Relaxed structures from a DFT study of Sn on Pb's site in PbSe (Fm-3m)

They can include metastable forms and reference structures, such as a clean host or a free molecule. Learned potentials proposed many of the starting structures, and made any amorphous part.

A periodic cell (Pb26Se27Sn, charge +2), relaxed in DD-RSH-CAM:
54
Lattice="9.2109 0 -9.2109 0 9.2109 -9.2109 9.2109 9.2109 0" pbc="T T T"
Sn 9.23 9.231 -18.399
Pb 12.308 12.342 -18.383
Se 9.25 9.228 -15.627
Se 15.38 15.375 -15.384
Pb 6.172 9.22 -15.327
Pb 12.372 9.224 -15.261
Pb 9.251 12.342 -15.324
Se 12.287 12.272 -15.344
Pb 15.374 12.308 -15.338
Pb 12.321 15.334 -15.312
Pb 9.211 3.113 -12.258
Pb 12.282 6.135 -12.263
Se 9.179 6.177 -12.262
Pb 3.095 9.217 -12.252
Se 6.129 9.212 -12.291
Pb 15.316 9.218 -12.315
Se 9.183 12.238 -12.261
Pb 12.292 12.308 -12.259
Se 15.334 12.266 -12.297
Pb 9.206 15.329 -12.283
Pb 15.326 15.335 -12.304
Se 12.248 15.375 -12.251
Pb 9.203 9.217 -12.224
Se 12.204 9.218 -12.226
Se 15.592 9.209 -9.255
Se 9.211 2.769 -9.21
Pb 6.162 3.112 -9.209
Pb 3.089 6.123 -9.186
Pb 9.226 6.139 -9.194
Se 6.16 6.177 -9.241
Se 12.257 6.19 -9.189
Se 2.789 9.225 -9.175
Pb 6.192 9.216 -9.218
Se 9.218 9.214 -9.203
Pb 12.36 9.218 -9.151
Se 6.163 12.236 -9.238
Se 12.253 12.242 -9.186
Pb 9.237 12.4 -9.188
Pb 6.14 15.331 -9.216
Se 9.2 15.642 -9.223
Se 6.174 3.054 -6.176
Se 9.231 6.187 -6.163
Se 6.2 9.217 -6.211
Se 12.271 9.224 -6.153
Se 9.235 12.246 -6.166
Pb 3.131 3.116 -6.085
Pb 0.028 6.127 -6.122
Pb 6.163 6.135 -6.139
Se 3.08 6.168 -6.132
Pb 9.274 9.216 -6.069
Pb 6.128 3.097 -3.083
Se 6.126 6.159 -3.085
Se 3.034 3.053 -3.037
Se 9.163 9.209 -2.836

A periodic cell (Pb26Se27Sn, charge +1, net moment 1 μB), relaxed in DD-RSH-CAM:
54
Lattice="9.2109 0 -9.2109 0 9.2109 -9.2109 9.2109 9.2109 0" pbc="T T T"
Pb 12.34 12.327 -18.36
Sn 9.293 9.22 -18.335
Se 9.209 9.217 -15.528
Se 12.253 12.277 -15.379
Se 15.326 15.365 -15.4
Pb 6.197 9.223 -15.3
Pb 12.365 9.226 -15.269
Pb 9.276 12.325 -15.295
Pb 15.411 12.305 -15.299
Pb 12.345 15.347 -15.29
Se 9.167 6.165 -12.308
Se 6.095 9.214 -12.324
Se 12.199 9.218 -12.289
Se 9.171 12.258 -12.305
Se 15.308 12.279 -12.324
Se 12.231 15.365 -12.304
Pb 9.256 3.098 -12.227
Pb 6.182 6.146 -12.243
Pb 12.328 6.153 -12.232
Pb 3.123 9.224 -12.228
Pb 9.243 9.223 -12.211
Pb 15.386 9.233 -12.25
Pb 6.192 12.302 -12.232
Pb 12.336 12.306 -12.226
Pb 9.259 15.348 -12.229
Se 6.111 6.167 -9.254
Se 9.167 9.212 -9.254
Se 15.375 9.21 -9.253
Se 9.182 2.923 -9.241
Pb 6.198 3.099 -9.168
Pb 3.119 6.126 -9.158
Pb 9.259 6.103 -9.164
Se 12.234 6.168 -9.233
Se 2.888 9.219 -9.211
Pb 6.211 9.224 -9.18
Pb 12.377 9.225 -9.16
Se 6.113 12.257 -9.249
Se 12.236 12.262 -9.232
Pb 9.265 12.351 -9.155
Pb 6.195 15.346 -9.164
Se 9.172 15.494 -9.248
Se 6.115 3.066 -6.186
Se 3.04 6.155 -6.17
Se 9.186 6.167 -6.184
Se 6.132 9.217 -6.22
Se 12.246 9.218 -6.176
Se 9.187 12.264 -6.183
Pb 3.134 3.11 -6.076
Pb 0.056 6.125 -6.095
Pb 6.193 6.154 -6.097
Pb 9.264 9.227 -6.048
Se 3.022 3.066 -3.092
Se 6.099 6.156 -3.109
Se 9.166 9.211 -3.048

A periodic cell (Pb26Se27Sn), relaxed in DD-RSH-CAM:
54
Lattice="9.2109 0 -9.2109 0 9.2109 -9.2109 9.2109 9.2109 0" pbc="T T T"
Sn 9.218 9.219 -18.413
Se 9.207 9.21 -15.407
Se 12.281 12.279 -15.359
Se 15.351 15.352 -15.362
Pb 6.15 6.14 -12.28
Se 9.21 6.14 -12.291
Pb 3.076 9.213 -12.283
Se 6.143 9.208 -12.291
Pb 9.219 9.213 -12.289
Se 12.28 9.21 -12.289
Pb 6.145 12.279 -12.283
Se 9.213 12.275 -12.29
Pb 12.284 12.282 -12.282
Se 15.351 12.279 -12.29
Pb 9.223 15.357 -12.273
Se 12.281 15.352 -12.291
Se 9.21 3.011 -9.219
Pb 6.144 3.071 -9.216
Pb 12.281 3.074 -9.214
Pb 3.075 6.147 -9.209
Se 6.14 6.143 -9.222
Pb 9.219 6.135 -9.207
Se 12.279 6.143 -9.221
Se 3.026 9.211 -9.225
Pb 6.137 9.213 -9.21
Se 9.208 9.202 -9.225
Pb 12.296 9.215 -9.214
Se 15.392 9.211 -9.214
Se 6.141 12.278 -9.218
Pb 9.213 12.294 -9.215
Se 12.282 12.278 -9.219
Pb 6.15 15.357 -9.208
Se 9.21 15.395 -9.218
Se 3.069 6.139 -6.151
Se 9.21 6.142 -6.15
Se 6.142 9.211 -6.153
Pb 6.144 0.002 -6.142
Pb 3.071 3.072 -6.144
Se 6.141 3.069 -6.149
Pb 9.211 3.073 -6.146
Pb 0.006 6.146 -6.14
Pb 6.146 6.142 -6.14
Pb 12.286 6.143 -6.142
Pb 3.072 9.215 -6.147
Pb 9.211 9.213 -6.128
Se 12.278 9.208 -6.15
Pb 6.141 12.285 -6.142
Se 9.212 12.276 -6.149
Pb 0.004 3.069 -3.07
Se 3.075 3.068 -3.079
Pb 3.081 6.141 -3.068
Se 6.141 6.14 -3.08
Pb 6.152 9.213 -3.066
Se 9.216 9.21 -3.042
